DFT results

## SnTiPb2O6 (space group I4mm, tetragonal), -1.5% (001) biaxial strain
DFT-PBEsol results
V/N: 12.8 Å³ per atom

## CuAuO2 (space group R-3m)
SevenNet-0 (machine-learned potential) results
V/N: 14.0 Å³ per atom

## Al2AsSb (space group R3m, rhombohedral)
DFT-PBE results
V/N: 26.8 Å³ per atom

## TiSSe (space group P6_3mc, hexagonal)
PBE+D3(BJ) results
V/N: 19.7 Å³ per atom

## MoGePt (space group I4mm, tetragonal)
optB86b-vdW results
V/N: 15.5 Å³ per atom

## Al2PSb (space group R3m), -1.6% biaxial strain in the (0001) plane
DFT-PBEsol results
V/N: 24.1 Å³ per atom

## Ti2PbCaO6 (space group P4mm, tetragonal)
DFT-PBEsol results
V/N: 12.0 Å³ per atom

## Al2Ta5C3 (space group R-3m, rhombohedral)
DFT-PBE results
V/N: 13.8 Å³ per atom

## Zr2WHfSi4 (space group Pm, monoclinic), -3% uniaxial strain parallel to [010]
PET-OMAD-S (machine-learned potential) results
V/N: 16.1 Å³ per atom

## β-PtTi
DFT (LDA) results
V/N: 15.1 Å³ per atom
observed: volume 16.26 Å³/atom (diffraction)

## BaAl2RuO6 (space group R32)
MACE-MPA-0 (machine-learned potential) results
V/N: 11.5 Å³ per atom

## Ni3CoSi4 (space group Pm, monoclinic), under an applied pressure of 12 GPa
SevenNet-l3i5 (machine-learned potential) results
remark: doubtful: it relaxed to a cell whose proportions differ from the given one's by over 8%
V/N: 11.4 Å³ per atom

## cubic TlCsCl3 (space group Fm-3m, cubic)
SevenNet-l3i5 (machine-learned potential) results
V/N: 36.6 Å³ per atom

## hexagonal perovskite NiRbCl3, -0.75% (0001) biaxial strain
DFT-r2SCAN results
V/N: 24.6 Å³ per atom
observed: unstrained NiRbCl3 (P63/mmc): volume 24.74 Å³/atom (diffraction)

## Ga7Sb2As5 (space group R3m, rhombohedral)
GFN1-xTB (tight binding) results
V/N: 25.5 Å³ per atom

## Al2B2N3P (space group Pmm2, orthorhombic)
DFT (LDA) results
V/N: 11.9 Å³ per atom

## PbNa2ClF6 (space group Fm-3m, cubic)
DFT-PBEsol results
V/N: 20.6 Å³ per atom

## PbSrZr2O6 (space group P4/mmm), at 9 GPa
PET-OMat-S (machine-learned potential) results
V/N: 13.9 Å³ per atom

## Zr2HfSiO8 (space group P-4m2, tetragonal), under an applied pressure of 16 GPa
DFT-PBE results
V/N: 10.1 Å³ per atom

## GeSb2S4 (space group R3m), -2.4% biaxial strain in the (0001) plane
rev-vdW-DF2 results
V/N: 22.7 Å³ per atom

## InTe (space group P-6m2, hexagonal)
revPBE+D3 results
V/N: 36.4 Å³ per atom
observed: InTe (Fm-3m): volume 29.22 Å³/atom (diffraction)

## Ti2PbBaO6 (space group P4/mmm, tetragonal), -1% (110) biaxial strain
MACE-MPA-0+D3(BJ) (machine-learned potential) results
V/N: 12.4 Å³ per atom

## NbBiK2O6 (space group P4/mmm, tetragonal)
DFT-PBEsol results
V/N: 13.7 Å³ per atom

## Ta4Pb3Ba3S16 (space group C2/m, monoclinic)
DFT-PBE results
V/N: 29.2 Å³ per atom